Computed values

formula; symmetry; functional; shear modulus [GPa]; Young's modulus [GPa]; lab value
Ga2SbP; I-42d; r2SCAN+rVV10; 45; 112; -
GePN3; P21; r2SCAN; 95; 225; -
V6GeSi; Pm-3; r2SCAN; 84; 222; -
BaZnPF; P4/nmm; r2SCAN; 34; 86; -
Mn3Ni; P63/mmc; r2SCAN; 65; 163; -
NaMoO2; R-3m; r2SCAN+U; 58; 148; -
MgAl2Te4; I-4; r2SCAN; 17; 42; -
α-cristobalite SiO2; -; r2SCAN; 43; 65; shear modulus = 39.1 GPa (Hill average of Brillouin-scattering elastic constants), Young's modulus = 65.2 GPa (Hill average of Brillouin-scattering elastic constants)
Y5Ti3N8; R-3m; r2SCAN; 145; 352; -
Ba2La2CoTe2O12; R-3; r2SCAN; 51; 133; -
Zr5CuSb3; P63/mcm; r2SCAN; 73; 183; -
SrHI; P4/nmm; r2SCAN+rVV10; 15; 38; -
Fe9Ti7O24; P1; r2SCAN+U; 56; 154; -
GdCoC; P42/mmc; r2SCAN; 55; 145; -
BaFe2P2; I4/mmm; r2SCAN; 46; 111; -
double perovskite Ca2ScSbO6; -; r2SCAN; 95; 239; -